Calculated properties

AM05 run on Y3Sc4N7 (yttrium scandium nitride) in R3m, No. 160 (remark: doubtful: it includes the strain energy of another functional's geometry) finished: energy of formation = -1.82 eV/atom
MACE-MPA-0 (machine-learned potential) run on Mg4Zn3O7 (magnesium zinc oxide) in C2/m, No. 12 finished: energy of formation = -2.24 eV/atom
SevenNet-0 (machine-learned potential) run on Ru9Hg3B2C in P-3m1, No. 164 (remark: doubtful: it relaxed to a cell whose proportions differ from the given one's by over 8%) finished: energy of formation = 0.37 eV/atom
rVV10 run on Cu3Co3S4Se2 in P3m1, No. 156 finished: energy of formation = -0.20 eV/atom
GGA-PBE run on Nb4Zn2AgAl6Si3 in Pmm2, No. 25 finished: energy of formation = -0.26 eV/atom
optB88-vdW run on SnSiS2Se2 in Pm, No. 6, 2D sheet, 1L (remark: doubtful: it includes the strain energy of another functional's geometry) finished: energy of formation = -0.33 eV/atom
PET-OMat-S+D3(BJ) (machine-learned potential) run on tetradymite-type Bi2Te2Se in R-3m, No. 166 finished: energy of formation = -0.31 eV/atom; vs lab value: formation enthalpy -101.6 kJ/mol (powder, 298 K, EMF of concentration cells)
rSCAN run on Ga3Al2AsSb4 in Imm2, No. 44 (remark: doubtful: it includes the strain energy of another functional's geometry) finished: energy of formation = -0.28 eV/atom
PBE+D3(BJ) run on Hf4TiSe10 in C2/m, sheet, 1 layer finished: energy of formation = -1.17 eV/atom
GGA-PBEsol run on In2Ga4AsP5 in Cm, No. 8 finished: energy of formation = -0.30 eV/atom
DFT-LDA run on Cd2Zn8Te3S3Se4 in Pm finished: energy of formation = -0.58 eV/atom
PET-OMat-S (machine-learned potential) run on RuPt intermetallic in Pmn2_1, No. 31 finished: energy of formation = 0.04 eV/atom
PET-OMat-S (machine-learned potential) run on MoReS2Se2 in Cm, No. 8, 2D sheet, 1L (remark: doubtful: it includes the strain energy of another functional's geometry) finished: energy of formation = -0.52 eV/atom
GGA-PBE run on AgAlS2 in P3m1 (remark: doubtful: it includes the strain energy of another functional's geometry) finished: energy of formation = -0.72 eV/atom
SevenNet-l3i5 (machine-learned potential) run on Rh3Co7 intermetallic in P3m1, No. 156 finished: energy of formation = 0.05 eV/atom
GGA-PBEsol run on HfTiO4 (hafnium titanium oxide) in Pc, No. 7 (remark: doubtful) finished: energy of formation = -3.32 eV/atom; vs lab value: HfTiO4 (orthorhombic alpha-PbO2 type, disordered, Pbcn): formation enthalpy -2034 kJ/mol (powder, 298 K, oxide-melt solution calorimetry with tabulated oxide enthalpies)
PBEsol+D3 run on BiSbSeTe2 in R3m (remark: doubtful: it includes the strain energy of another functional's geometry) finished: energy of formation = -0.23 eV/atom
GGA-PBEsol run on Ti2Mo2CN in I-4m2, No. 119 finished: energy of formation = -0.69 eV/atom
GGA-PBE run on TiWAlC (titanium tungsten aluminum carbide) in P-3m1, No. 164 (remark: doubtful: it includes the strain energy of another functional's geometry) finished: energy of formation = -0.40 eV/atom
GGA-PBEsol run on Co2PdNi intermetallic in R-3m, No. 166 finished: energy of formation = 0.08 eV/atom
GGA-PBE run on CsKF2 in P4/mmm finished: energy of formation = -2.66 eV/atom
PET-OMat-S (machine-learned potential) run on CsSrBr3 in Pnma finished: energy of formation = -2.17 eV/atom
MACE-MPA-0 (machine-learned potential) run on LiAgH3 (lithium silver hydride) in R3c, No. 161 finished: energy of formation = 0.00 eV/atom
PET-OMat-S (machine-learned potential) run on Ag2Au3Bi in R32 finished: energy of formation = 0.02 eV/atom